Calculations on kesterite-type CZTSe (ε<sub>biax</sub> = +1.2% in the (001) plane) with PBE+D3(BJ) yield a volume of 23.5 Å³ per atom. Experiment gives unstrained Cu2ZnSnSe4 (I-42m) a volume of 22.93 Å³/atom (diffraction).
With PBE, we obtain for ordered In<sub>0.5</sub>Al<sub>0.5</sub>Sb [R3m] a volume of 33.2 Å³ per atom.